Simulation summary

Compound, Symmetry, Case, experiment, Method, Volume [Å³ per atom]
β-Ti3Au, -, (001) plane strained biaxially by +1.6%, unstrained Ti3Au (Pm-3n): volume = 16.54 Å³/atom (diffraction), SCAN, 16.4
CoMnP, P-62m, +1.5% [1-100] uniaxial strain, unstrained CoMnP (Pnma): volume = 11.63 Å³/atom (diffraction), MACE-MPA-0 (machine-learned potential), 11.3